- ScGd3O (space group Pm-3m, cubic): WC (remark: not the ground state) net moment 4.3 μB/atom
- Mn3Si (trimanganese silicide) (space group Pm-3m, cubic): MS-PBEl net moment 1.4 μB/atom
- HfV2S3Se3 (space group P3m1): r²SCAN+rVV10 net moment 0.2 μB/atom
- Fe3Ge (space group Fm-3m), +2.4% uniaxial strain along [111], other dimensions held: optB88-vdW net moment 1.3 μB/atom; vs measured: unstrained Fe3Ge (Fm-3m): saturation moment per atom = 1.323 μB (saturation magnetisation)
- C15 LaCo2 (space group Fd-3m): optPBE-vdW net moment 0.3 μB/atom
- GaCo2Ti (space group Fm-3m, cubic): WC net moment 0.2 μB/atom; vs measured: saturation moment per atom = 0.2 μB (L2_1)
- GaRh2Mn (space group Fm-3m, cubic), +1.5% [001] uniaxial strain, lateral dimensions fixed: DFT-HSE06 net moment 1.2 μB/atom
- Co2Si (dicobalt silicide) (space group Fm-3m, cubic), +2% equibiaxial strain in (001): DFT (LDA) net moment 0.1 μB/atom
- Co3Ru2 (space group C2/m, monoclinic): DFT-HSE06 net moment 1.5 μB/atom
- Al2FeY (space group Cmcm, orthorhombic): DFT-r2SCAN net moment 0.5 μB/atom
- Zn4Co3Rh (space group P4/mmm, tetragonal), lattice fixed to that of RhPt3Zn4: DFT-PBEsol net moment 0.3 μB/atom
- PtMn (space group P4/mmm): rev-vdW-DF2+SOC net moment 0.0 μB/atom
- Mn2Fe2N (space group P4/mmm): rev-vdW-DF2 net moment 2.0 μB/atom
- AgCoSc2 (space group P4/mmm, tetragonal), under 6 GPa: MS-PBEl net moment 0.2 μB/atom
- FeIr3 (space group P63/mmc): DFT-PBEsol (remark: not the ground state) net moment 0.6 μB/atom
- Co4Pd3Ni (space group C222, orthorhombic): DFT-r2SCAN net moment 1.2 μB/atom
- CoKO2 (space group P4/nmm, tetragonal): r²SCAN+SOC (remark: not the ground state) net moment 1.0 μB/atom
- B2 cobalt monosilicide, [001], [110] shear strain component = +4.5%: DFT-r2SCAN net moment 0.5 μB/atom
- CrSnO2 (space group P63/mmc), +0.75% biaxial strain in the (11-20) plane: DFT (LDA) net moment 0.7 μB/atom
- CuIn2Co (space group P4/mmm, tetragonal): optPBE-vdW (remark: not the ground state) net moment 0.2 μB/atom
- full-Heusler FeCo2Si, -3.6% [001] uniaxial strain, lateral dimensions fixed: r²SCAN+SOC net moment 1.5 μB/atom; vs measured: unstrained FeCo2Si (L2_1 Heusler, Fm-3m): saturation moment per atom = 1.492 μB (5 K, SQUID magnetometry)
- Heusler SnNi2V: DFT-r2SCAN net moment 0.5 μB/atom
- V2CrCo6Al3 (space group Immm): DFT-r2SCAN net moment 0.6 μB/atom
- L12 trinickel aluminide: PBEsol+SOC net moment 0.2 μB/atom; vs measured: saturation moment per atom = 0.0575 μB (L12)